C20H14N6PdS4 (P-1): calculated and measured properties

Volume
- calculated, r2SCAN+rVV10: 11.45 Å³/atom
- expt.: 12.25 Å³/atom (293 K, diffraction)